Computed values

crystal  symmetry  system  theory  remark  calculated band gap [eV]  expt.
Nb2Ni21Be6 intermetallic  Fm-3m, No. 225  -  r2SCAN  -  0.0  -
KMgP  P4/nmm  -  HSE06  -  2.5  -
LiBeBO3  Cc, No. 9  -  HSE06  -  8.5  -
BeNiO3 (beryllium nickel oxide)  P63/mmc, No. 194  no spin  r2SCAN  -  0.7  -
La2I5Br  Pm, No. 6  -  r2SCAN+rVV10  -  2.7  -
NdSmO3 (neodymium samarium oxide)  Cmc21, No. 36  -  r2SCAN  4f levels left out  3.4  -
Cd4Br3Cl5  Pm, No. 6  -  HSEsol  -  4.3  -
RbK3Cl4  Im-3m  -  PBE0  -  6.9  -
Ga2Ge2Se  I41/amd, No. 141  -  HSE06  -  0.0  -
B4 zinc oxide  -  -  HSE06  -  2.5  band gap = 3.3 eV (adamantine, 300 K)
KBiSe2 (potassium bismuth selenide)  R-3m, No. 166  -  HSE06  -  1.8  band gap = 1.09 eV (powder, diffuse reflectance)
Cr2O3 (chromia)  C2/m, No. 12  -  r2SCAN+U  -  2.2  Cr2O3 (eskolaite, R-3c): band gap = 3.5 eV
LuCrO4 (lutetium chromium oxide)  I41/a, No. 88  -  HSE06  -  2.2  -
CaCrO4 (calcium chromate)  I41/amd, No. 141  -  r2SCANh  -  3.5  -
Cs2MgHgF6 (cesium magnesium mercury fluoride)  Fm-3m, No. 225  -  HSE06  -  5.1  -
La2Cu2I  R-3m  -  PBE  -  0.0  -